Mg₂O₃Zn in #164, -0.5% biaxial strain in the (11-20) plane / WC / electron effective mass m* 0.31 mₑ
Cd₃SeTe₂ in #156 / bond-order (force field) / volume 32 A^3/atom
OTe₂Y₂ in #187, -1% uniaxial strain along [0001] / r²SCAN / strain averaged over the two transverse directions 0.133 %
CoMnNi₅Pt in #71 / LDA (VWN) / magnetization M 1.0 μ_B/atom
Fe₂Si₂Y in #139, +2% biaxial strain in the (001) plane / GGA-PBEsol / DOS within ~0.2 eV of EF 0.822 states/eV per atom / E(ε) − E(0) 8.351 meV atom⁻¹ / mean biaxial stress (tension positive) 4.965 GPa
H2TeO4 in P212121 / rev-vdW-DF2 / volume 11 A^3/atom
F₃Hf₂N₃Pb₂ in #47, at 4 GPa / GGA-PBE / maximum distance from Hf to its first-shell neighbors 2.289 angstrom / volumetric change -3.044 %
NbRh in P4/mmm / GGA-PBE / volumetric mass density 10.24 g/cm³ / mean nearest-neighbor separation 2.801 angstrom / a-axis lattice constant 2.864 angstrom / unit cell dimension c 3.870 angstrom / average nearest-neighbor distance at the 14-coordinate Rh site 2.972 angstrom [observed: a = 2.842, c = 3.809 Å (diffraction)]